First-principles data

r2SCAN meta-GGA predicts that Cd2Ru3O8 (C2/m, no. 12) has a D(E) averaged from about 0.4 eV below to about 0.4 eV above E_F of 0.335 states/eV per atom, a spin polarization ratio near the Fermi energy of -58.29 % and a largest local spin magnetic moment μ_spin of 1.283 μ_B.
DFT-LDA predicts that CrNi2Al3 (P4/mmm) (remark: not the ground state) has a D(E) averaged from about 0.4 eV below to about 0.4 eV above E_F of 0.670 states/eV per atom and a largest local spin magnetic moment μ_spin of 1.688 μ_B.
r2SCAN meta-GGA predicts that LaIrBiO6 (P-31c, no. 163) (in the unit cell of LaIrSbO6) has a D(E) averaged from about 0.4 eV below to about 0.4 eV above E_F of 0.330 states/eV per atom, a spin polarization ratio near the Fermi energy of -65.54 % and a largest local spin magnetic moment μ_spin of 0.672 μ_B.
DFT-LDA predicts that Hf3TaAl2C2 (P-3m1, no. 164) (P-3m1 atomic arrangement with 17% mixed pairs) has a D(E) averaged from about 0.4 eV below to about 0.4 eV above E_F of 0.321 states/eV per atom.
BEEF-vdW predicts that IrSn4 (P3_121, no. 152) has a D(E) averaged from about 0.4 eV below to about 0.4 eV above E_F of 0.318 states/eV per atom.
DFT-LDA predicts that MoSn2O6 (P42/mnm) has a D(E) averaged from about 0.4 eV below to about 0.4 eV above E_F of 0.411 states/eV per atom, a spin polarization ratio near the Fermi energy of 30.04 % and a largest local spin magnetic moment μ_spin of 1.000 μ_B.
TPSS predicts that Mn2B (Fddd, no. 70) (under biaxial strain of +3% in the (100) plane, other dimensions fixed) has a D(E) averaged from about 0.4 eV below to about 0.4 eV above E_F of 1.113 states/eV per atom.
mTASK gives Zr3As4 (I-43d) a D(E) averaged from about 0.4 eV below to about 0.4 eV above E_F of 0.152 states/eV per atom.
DFT (PBEsol) predicts that Ni2AgAuSe8 (C2/m) has a D(E) averaged from about 0.4 eV below to about 0.4 eV above E_F of 0.469 states/eV per atom.
r2SCAN meta-GGA predicts that NaLuRhSb (P-43m, no. 215) has a D(E) averaged from about 0.4 eV below to about 0.4 eV above E_F of 0.300 states/eV per atom and an E − E(F-43m ordering) of 131.9 meV per atom.
r2SCAN meta-GGA gives InAl5As4Bi2 (P3m1, no. 156) a D(E) averaged from about 0.4 eV below to about 0.4 eV above E_F of 0.140 states/eV per atom, a G_Hill of 27.98 GPa, a VRH Young's modulus of 72.43 GPa, a c11 of 97.80 GPa, a c12 of 39.04 GPa and a c13 of 33.74 GPa.
WC predicts that Cr5Ge3 (I4/mcm, no. 140) has a D(E) averaged from about 0.4 eV below to about 0.4 eV above E_F of 1.080 states/eV per atom.
DFT (PBEsol) gives PdNi4Cu4In3 (P3m1, no. 156) (under 3 GPa) a D(E) averaged from about 0.4 eV below to about 0.4 eV above E_F of 0.524 states/eV per atom.
GAM gives Mg2ScNi9 (R-3m, no. 166) ((0001) biaxial strain, ε = -1%) a D(E) averaged from about 0.4 eV below to about 0.4 eV above E_F of 1.015 states/eV per atom, a spin polarization ratio near the Fermi energy of -38.22 % and a largest local spin magnetic moment μ_spin of 0.354 μ_B.
HSE06 hybrid DFT predicts that MnAl12 (Im-3, no. 204) (under 20 GPa) has a D(E) averaged from about 0.4 eV below to about 0.4 eV above E_F of 0.156 states/eV per atom.
DFT (PBEsol) gives CoMn (P-3m1) a D(E) averaged from about 0.4 eV below to about 0.4 eV above E_F of 1.277 states/eV per atom, a spin polarization ratio near the Fermi energy of 18.87 % and a largest local spin magnetic moment μ_spin of 2.442 μ_B.
HSE06 hybrid DFT gives La5Sn2O12 (C2/m, no. 12) a D(E) averaged from about 0.4 eV below to about 0.4 eV above E_F of 0.705 states/eV per atom.
r2SCAN meta-GGA predicts that Gd2AgPtAl8Ge4 (C2/m, no. 12) has a D(E) averaged from about 0.4 eV below to about 0.4 eV above E_F of 0.196 states/eV per atom, a spin polarization ratio near the Fermi energy of 8.03 % and a largest local spin magnetic moment μ_spin of 7.104 μ_B.
r2SCAN meta-GGA predicts that Pb2P3O10 (Cm, no. 8) has a D(E) averaged from about 0.4 eV below to about 0.4 eV above E_F of 0.283 states/eV per atom.
v2-sregTM gives Cu2SiSe3 (Cm, no. 8) a D(E) averaged from about 0.4 eV below to about 0.4 eV above E_F of 0.132 states/eV per atom.
MS-B86bl predicts that LaZnHfAs3 (P21/m) (+2.4% uniaxial strain along [001]) has a D(E) averaged from about 0.4 eV below to about 0.4 eV above E_F of 0.130 states/eV per atom.
DFT (PBEsol) predicts that η-Mn3N2 (moments aligned ferromagnetically) has a D(E) averaged from about 0.4 eV below to about 0.4 eV above E_F of 0.747 states/eV per atom, a spin polarization ratio near the Fermi energy of -19.19 % and a largest local spin magnetic moment μ_spin of 2.721 μ_B. In experiments on Mn3N2 (I4/mmm), the ordered moment is 3.4 μB (for Mn, 11 K, neutron powder diffraction).
r2SCAN meta-GGA predicts that BiTe (F-43m, no. 216) has a D(E) averaged from about 0.4 eV below to about 0.4 eV above E_F of 0.817 states/eV per atom and an energy difference ΔE vs. the rock salt (B1) structure of 297.7 meV per atom.
DFT (PBEsol) gives Ba6Cr3O14 (P3, no. 143) a D(E) averaged from about 0.4 eV below to about 0.4 eV above E_F of 0.428 states/eV per atom, a spin polarization ratio near the Fermi energy of 79.93 % and a largest local spin magnetic moment μ_spin of 1.010 μ_B.